Compound	Symmetry	Theory	Atomic volume [Å^3/atom]	measured
Al1 Mn5 Nb4	P4/mmm	r2SCAN	14.6	-
In3 Pt3 Sr1	P6_3/m	r2SCAN	23.8	-
Pt1 S4 Ti1	P2/m	r2SCAN+rVV10	19.3	-
Fe1 K1 Na1 O3	C2/c	r2SCAN+U	13.5	-
Cs3 Pm3 Pu1 S8	R-3m	r2SCAN+rVV10	31.9	-
In2 Pd8 Sn1	C2/m	r2SCAN	16.2	-
Li2Sc2Pd2PbSn	P-4m2	r2SCAN	17.5	-
Hf4FeZn3	P4/mmm	r2SCAN	17.2	-
Ca3 Cs2 O16 S4	P2_1/c	r2SCAN	16.1	volume = 16.04 Å³/atom (299 K, diffraction)
Al4 Ir1 La2 Pd3	P-4m2	r2SCAN	19.4	-
Co2Ni3	C2/m	r2SCAN	10.8	-
Bi1 Te5 Y6	C2/m	r2SCAN+rVV10	29.3	-
Br7 Ce3 Cl1	P3m1	r2SCAN+rVV10	37.4	-
Ag1 La1 Se2 Sr1 Te1	Cmcm	r2SCAN+rVV10	29.9	-
Ag1 O6 Ta1 W1	R3	r2SCAN	12.9	-
Ba2 Ca1 Pd1	Pnna	r2SCAN	45.7	-